| formula | symmetry | system | experiment | functional | remark | result |
|---|---|---|---|---|---|---|
| CsCl-type AlFe | - | uniaxial strain ε = -2% along [110] | unstrained AlFe (Pm-3m): band gap 0 eV (metallic, no gap) | HSE | - | calculated energy gap 0.00 eV |
| CdLi2SiSe4 | I-42m, no. 121 | - | - | SevenNet-0 (machine-learned potential) | - | atomic volume 24.8 Å³ per atom |
| FeTa2Si2 | P4/mbm, no. 127 | - | - | PET-OMat-S (machine-learned potential) | without LO-TO splitting | top zone-centre optical mode 464 cm^-1 |
| La2ScAlO6 | C2/m | - | - | vdW-DF2 | - | calculated energy gap 3.90 eV |
| Sr2Ba2SiGeS8 | Pm, no. 6 | - | - | GGA-PBEsol | - | electron effective mass m* 0.75 m₀ |
| KLi2AsI6 | R-3, no. 148 | - | - | HSE | - | E_f -1.00 eV/atom |
| SrLaAgSTe2 | Cmcm | - | - | PET-OMAD-S (machine-learned potential) | - | polycrystalline shear modulus in the Voigt-Reuss-Hill approximation 23.85 GPa; E_VRH 60.17 GPa; Poisson's ratio (Voigt–Reuss–Hill average) 0.262; speed of sound (longitudinal, polycrystalline) 3.482 km s⁻¹; speed of sound (shear waves, polycrystal) 1.978 km s⁻¹; Debye temperature from elastic constants 215.0 K |
| GaBaBO4 | Pnma, no. 62 | - | - | revTPSS | doubtful | mh* (harmonic average over directions) 2.479 m₀ |